Computed values

Pt₃Pb₇ (space group Im3̄m, cubic) by DFT (r2SCAN) => electronic density of states near the Fermi level (within about 0.4 eV) 0.475 states/eV per atom
Mn3Co (space group P-4m2) by MACE-MPA-0 (machine-learned potential) => volume 10.9 Å³ per atom
Y2CoMnCSi2 (space group Cm), -2% uniaxial strain along [001] by DFT (r2SCAN) => electronic density of states near the Fermi level (within about 0.2 eV) 0.395 states/eV per atom, strain energy 3.710 meV per atom, uniaxial tensile stress (negative in compression) -4.022 GPa
AgNaIn2S4 (space group I-42m) by DFT (r2SCAN) => volume 25.4 Å³ per atom
BaAu (space group Pnma), -0.75% uniaxial strain along [010] by DFT (r2SCAN) => volume 33.4 Å³ per atom [experiment: unstrained BaAu (Pnma): volume 32.83 Å³/atom (diffraction)]
MgSnBi₂ (space group I4̄2d, tetragonal), at 1.5 GPa by mBEEF => volume 36.1 Å³ per atom
SrScS₂ (space group P4/mmm, tetragonal) by hybrid DFT (HSE06) (remark: doubtful: it includes the strain energy of another functional's geometry) => ΔE vs. R3̄m order 167.2 meV per atom
Zr₄NbN₄ (space group I4/m, tetragonal), on the lattice of Ti4NbN4 by DFT (LDA) => electronic density of states near the Fermi level (within about 0.2 eV) 0.349 states/eV per atom
MgZn2O3 (space group P3m1), +1.2% uniaxial strain along [11-20] by DSH => computed E_g (direct) 4.431 eV [experiment: MgZn2O3 (alloy, P63mc): band gap 3.99 eV (film, optical transmission)]
Pb₃Si₄C₂Ge₅ (space group R3m, rhombohedral) by DFT (LDA) => formation energy per atom 0.57 eV atom⁻¹
MnTiVTe₄ (space group Cm, monoclinic) by PET-OMat-S (machine-learned potential) (remark: not the ground state) => frequency of the lowest Γ-point optical mode (negative values denote imaginary frequencies) 61.11 cm⁻¹
Ti₂MoSiGe₅ (space group C2, monoclinic) by DFT (r2SCAN) => volume 15.2 Å³ per atom